Calculated properties

crystal; space group; system; observed; method; remark; result
Zn₂AgMg; P4/mmm, No. 123; -; -; DFT (r2SCAN); -; "density of states N(E) averaged over approximately E_F ± 0.2 eV 0.287 states/eV per atom; average electron speed at the Fermi level 12.02 10⁵ m/s; Drude plasma energy ħω_p averaged over directions 8.937 eV; intraband plasma frequency ω_p (E ∥ ab) 9.169 eV; Drude plasma energy ħω_p along the c axis 8.455 eV; direction-averaged ρλ 8.327 10⁻¹⁶ Ω m²"
Ni₄PdCr; F4̄3m, No. 216; in the unit cell of WPdNi₄; -; AM05; -; "density of states N(E) averaged over approximately E_F ± 0.2 eV 2.002 states/eV per atom; spin polarisation near the Fermi level 52.99 %; maximum local spin moment 2.414 μ_B"
AgYGe; P6₃mc, No. 186; -; -; LDA (VWN); -; density of states N(E) averaged over approximately E_F ± 0.2 eV 0.154 states/eV per atom
CaLa2Mg; P4/mmm; -; -; WC; -; "density of states N(E) averaged over approximately E_F ± 0.2 eV 1.025 states/eV per atom; average electron speed at the Fermi level 2.679 10⁵ m/s"
TaNb₂; C2/m, No. 12; under uniaxial strain of +1.5% in the [100] direction; -; MS1; -; "density of states N(E) averaged over approximately E_F ± 0.2 eV 1.416 states/eV per atom; average electron speed at the Fermi level 4.737 10⁵ m/s; energy relative to the unstrained structure 1.507 meV/atom; uniaxial stress (tension positive) 1.666 GPa"
L12 Co₃Ti; -; ε_biax = -1.5% in the (001) plane; -; DFT-PBEsol; doubtful: the cells may be in different spin or electronic states, so their differences needn't come from the stated change; "density of states N(E) averaged over approximately E_F ± 0.2 eV 1.314 states/eV per atom; average electron speed at the Fermi level 2.450 10⁵ m/s; spin polarisation near the Fermi level -17.38 %; maximum local spin moment 0.205 μ_B; energy relative to the unstrained structure -2.623 meV/atom; mean in-plane stress σ_∥ (positive = tensile) -2.674 GPa"
AuCuPd₂Sc₂; Amm2, No. 38; -; -; WC; -; density of states N(E) averaged over approximately E_F ± 0.2 eV 0.601 states/eV per atom
AlAu; P6̄m2, No. 187; -; -; WC; -; "density of states N(E) averaged over approximately E_F ± 0.2 eV 0.297 states/eV per atom; average electron speed at the Fermi level 11.23 10⁵ m/s"
CuPdScMg; F4̄3m, No. 216; -; -; LDA (VWN); -; "density of states N(E) averaged over approximately E_F ± 0.2 eV 0.667 states/eV per atom; average electron speed at the Fermi level 5.483 10⁵ m/s"
CeSH; P6₃/mmc, No. 194; -; -; DFT-PBEsol; -; "density of states N(E) averaged over approximately E_F ± 0.2 eV 2.010 states/eV per atom; spin polarisation near the Fermi level 88.30 %; maximum local spin moment 0.751 μ_B"
Ca2O2Cl3; C2/m; -; -; DFT-PBEsol; -; "density of states N(E) averaged over approximately E_F ± 0.2 eV 0.610 states/eV per atom; G_H 9.38 GPa; isotropic Young's modulus in the Voigt–Reuss–Hill (VRH) scheme 23.89 GPa; polycrystalline Poisson's ratio ν (Hill average) 0.274; speed of sound (longitudinal, polycrystalline) 3.550 km s⁻¹; polycrystalline shear wave velocity 1.980 km s⁻¹"
MgCa₃O; Pm3̄m, No. 221; in the unit cell of Ba₃MgO; -; MN15-L; -; density of states N(E) averaged over approximately E_F ± 0.2 eV 0.524 states/eV per atom
IrCrTa₂; P4/mmm, No. 123; at p = 8 GPa; -; HSEsol; -; "density of states N(E) averaged over approximately E_F ± 0.2 eV 0.447 states/eV per atom; average electron speed at the Fermi level 4.545 10⁵ m/s"
TiYSb; P4/nmm, No. 129; -; -; optB88-vdW; -; density of states N(E) averaged over approximately E_F ± 0.2 eV 1.020 states/eV per atom
α-Ta; -; under uniaxial strain of +2.4% in the [111] direction; unstrained Ta (Im-3m): plasma energy = 7.2 eV (295 K, Drude fit), plasma energy = 6.2 eV; DFT (r2SCAN); -; "density of states N(E) averaged over approximately E_F ± 0.2 eV 1.316 states/eV per atom; average electron speed at the Fermi level 5.950 10⁵ m/s; Drude plasma energy ħω_p averaged over directions 8.751 eV; intraband plasma frequency ω_p (E ∥ ab) 8.745 eV; Drude plasma energy ħω_p along the c axis 8.763 eV; direction-averaged ρλ 4.359 10⁻¹⁶ Ω m²"
AgTiZr; I4mm, No. 107; uniaxial strain ∥ [100]: +2%, transverse dimensions constant; -; DFT (LDA); -; "density of states N(E) averaged over approximately E_F ± 0.2 eV 0.741 states/eV per atom; average electron speed at the Fermi level 3.107 10⁵ m/s"
Sn₂Ag; Fm3̄m, No. 225; ε_biax = -1.6% in the (111) plane; -; hybrid DFT (HSE06); -; "density of states N(E) averaged over approximately E_F ± 0.2 eV 0.399 states/eV per atom; mean in-plane stress σ_∥ (positive = tensile) 1.646 GPa"
InRhMn₂; F4̄3m, No. 216; -; -; mBEEF; not the ground state; "density of states N(E) averaged over approximately E_F ± 0.2 eV 0.359 states/eV per atom; average electron speed at the Fermi level 5.984 10⁵ m/s; spin polarisation near the Fermi level 21.30 %; maximum local spin moment 3.998 μ_B"
PtCuPTe2; Cmc21; -; -; r2SCAN+SOC; -; density of states N(E) averaged over approximately E_F ± 0.2 eV 0.207 states/eV per atom
Sn₂AgCo; P3̄m1, No. 164; -; -; DFT (LDA); -; "density of states N(E) averaged over approximately E_F ± 0.2 eV 0.609 states/eV per atom; average electron speed at the Fermi level 5.608 10⁵ m/s"
AlB2-type ZrB₂; -; under +4.5% shear between [112̄0] and [11̄00]; -; SOGGA; -; "density of states N(E) averaged over approximately E_F ± 0.2 eV 0.101 states/eV per atom; energy relative to the unstrained structure 17.44 meV/atom; stress in shear 12.25 GPa"
AlMn; P4/mmm, No. 123; -; AlMn (τ, P4/mmm): ordered moment = 1.94 μB (for Mn); HISS; -; "density of states N(E) averaged over approximately E_F ± 0.2 eV 0.264 states/eV per atom; spin polarisation near the Fermi level -54.80 %; maximum local spin moment 4.056 μ_B"
Hg₂MgO₃; P3̄m1, No. 164; in the unit cell of MgCd₂O₃; -; DFT (r2SCAN); -; density of states N(E) averaged over approximately E_F ± 0.2 eV 0.175 states/eV per atom
NiSrSi; P4/nmm, No. 129; ε_biax = -0.5% in the (001) plane; -; DFT (r2SCAN); -; "density of states N(E) averaged over approximately E_F ± 0.2 eV 0.563 states/eV per atom; energy relative to the unstrained structure 0.316 meV/atom; mean in-plane stress σ_∥ (positive = tensile) -0.520 GPa"